[DFT-r2SCAN] Sn3Sb2SeI4 [R3m, #160]: electronic permittivity by r2SCAN = 10.15
[DFT-r2SCAN] Sc6GeC2Se3 [C2/m, #12]: density = 4.67 g/cm³, energy above competing phases = 63 meV/atom, cohesive energy = 5.58 eV/atom, states at Fermi level = 0.10 per eV per atom
[DFT-r2SCAN] TlHf2N3 (thallium hafnium nitride) [P-3m1, #164]: volume = 14.4 Å³ per atom
[DFT-HSE06] ordered W0.5Mo0.5S2 [P-6m2, #187]: calculated least direct gap = 1.84 eV, calculated band gap with spin-orbit coupling = 1.26 eV [experiment: W0.5Mo0.5S2 (alloy, P63/mmc): smallest direct gap = 1.92 eV (80 K, reflectance), band gap = 1.4 eV (photoluminescence at ambient conditions)]
[DFT-r2SCAN] BaLa5AlSiN2 [P4/mmm, #123]: surface energy of the lowest termination of the easiest face = 0.34 J/m², work function of the lowest termination of the easiest face = 2.08 eV
[r2SCAN+U] columbite-type NiV2O6 [Pbcn, #60]: bulk modulus = 168 GPa
[r2SCAN+U+rVV10] TmIG (Tm3Fe5O12): volume = 11.5 Å³ per atom
[DFT-r2SCAN] BaAg2SiTe4 [I-42m, #121]: volume = 32.3 Å³ per atom
[r2SCAN+rVV10] Zr2In2Si3Te [Pmmn, #59]: volume = 20.9 Å³ per atom
[r2SCAN+rVV10] UNF3 [R-3c], (01-12) surface (remark: perhaps lowered by a distortion): surface energy = 0.64 J/m²
[r2SCAN+U] VSi2O6 [P-1], element: O: energy of a vacancy of O in a face = 3.37 eV
[r2SCAN+U] ordered K0.5Li0.5FeSi2O6 [C2/m, #12]: energy above competing phases = 18 meV/atom
[DFT-r2SCAN] SrTm2O4 (strontium thulium oxide) [Cmcm, #63], (130)-oriented surface: surface energy = 1.01 J/m²
[r2SCAN, of the electrons alone, at long wavelengths] Sc2HfO5 (scandium hafnium oxide) [Cmc21, #36]: birefringence = 0.050, refractive index = 1.970
[DFT-r2SCAN] TaVNiPt5 intermetallic [P4/mmm, #123]: net moment = 0.27 μB per atom
[DFT-r2SCAN] Al2Si8C7N3 [P-4m2, #115]: volume = 10.2 Å³ per atom
[DFT-r2SCAN] TiRe3N6 (titanium rhenium nitride) [P63/mcm, #193] (remark: the magnetic order is undecided): net moment = 0.00 μB per atom
[DFT-r2SCAN] CrNb4V2SiO20 [P2], (010) surface: semilocal ionisation energy = 8.81 eV, semilocal electron affinity = 7.17 eV
[the study of a defect (r2SCAN, against HSE06's band edges, with one trapped carrier's self-interaction removed)] α-quartz GeO2, interstitial Cu: defect's formation energy in mid-gap, under the growth that favours it = 0.47 eV, mid-gap cost of interstitial Cu from its element = 0.47 eV
[HSE06 with spin-orbit coupling where it matters, at 300 K] ordered Cd0.25Zn0.75O [P3m1, #156]: density-of-states mass of the electrons in HSE06 = 0.24 mₑ
[r2SCAN+rVV10] Ba2InSb2F [P212121]: bulk modulus = 38 GPa
[DFT-r2SCAN] AcGaN2 [Pmmn]: net moment = 0.00 μB per atom
[r2SCAN+rVV10] ZrCl4 (zirconium chloride) [P21212, #18]: bulk modulus = 14 GPa
[DFT-r2SCAN] NbV7O20 [P1]: volume = 15.0 Å³ per atom